Computed values

compound	symmetry	system	method	result	observed
tetragonal InGa<sub>2</sub>PBi<sub>2</sub>	I-4m2, No. 119	(001)-plane biaxial strain: -1.5%	rev-vdW-DF2	calculated band gap 0.00 eV	-
2H-SiGe	-	-	AM05	shear modulus (Hill average) 55.92 GPa; Young's modulus (Hill average) 136.0 GPa; energy relative to the zinc blende structure 11.27 meV/atom	-
MoCoP2	P-3m1	-	MACE-MPA-0 (machine-learned potential)	shear modulus (Hill average) 101.2 GPa; Young's modulus (Hill average) 264.7 GPa; elastic constant C11 312.6 GPa; elastic constant C12 192.2 GPa; elastic constant C13 157.3 GPa; elastic constant C33 432.5 GPa	-
rock-salt HgO	Fm-3m	-	r²SCAN+D3(BJ)	mean Fermi velocity 3.185 10⁵ m/s	-
3R-WS<sub>2</sub>	R3m, No. 160	-1% [0001] uniaxial strain	GFN1-xTB (tight binding)	volume 16.8 Å³ per atom	unstrained WS2 (R3m): volume 17.74 Å³/atom (diffraction)
orthorhombic GeSiO<sub>4</sub>	Pmn2<sub>1</sub>, No. 31	(001)-plane biaxial strain: +2.4%	rigid-ion Morse (force field)	volume 9.1 Å³ per atom	-
YSc5N6	Pmmm	-1.6% biaxial strain in the (001) plane	PET-MAD-S 1.6 (machine-learned potential)	energy relative to the unstrained cell 8.604 meV/atom; mean in-plane stress, positive in tension -7.492 GPa	-
L10 AuCu	-	-	EAM (force field)	volume 14.4 Å³ per atom	volume 14.39 Å³/atom (diffraction)
rhombohedral InGaO<sub>3</sub>	R-3, No. 148	uniaxial strain ∥ [0001]: +1.6%, transverse dimensions constant	PBE	calculated band gap 1.62 eV	unstrained InGaO3 (β-Ga2O3 type, C2/m): band gap 3.3 eV (approximate)
rhombohedral HgZnTe<sub>2</sub>	R3m, No. 160	-	Stillinger-Weber (force field)	bulk modulus 48 GPa	-
TiMo<sub>2</sub>S<sub>6</sub>	-	sheet, lattice fixed to that of TiSn<sub>2</sub>S<sub>6</sub>	RPBE	work function 5.88 eV	-
CaF2-type PtAl<sub>2</sub>	-	-	PBE	elastic constant C44 44.86 GPa	-
double perovskite Ba<sub>2</sub>NiWO<sub>6</sub>	-	-	r2SCAN	calculated band gap 2.44 eV	band gap 3.2 eV (powder, UV-visible diffuse reflectance)
rutile-type ZnF<sub>2</sub>	-	-1.5% [001] uniaxial strain	LDA	mean electron effective mass 0.43 electron masses	-
AgAu2	Cmcm	on the lattice of PdAu2	LDA	density of states within about 0.2 eV of the Fermi level 0.290 states/eV per atom	-
orthorhombic Ca<sub>2</sub>LuNi<sub>3</sub>O<sub>7</sub>	Pmmm, No. 47	-	PBE+U	lattice constant a 3.658 Å; lattice constant b 3.898 Å; lattice constant c 11.12 Å	-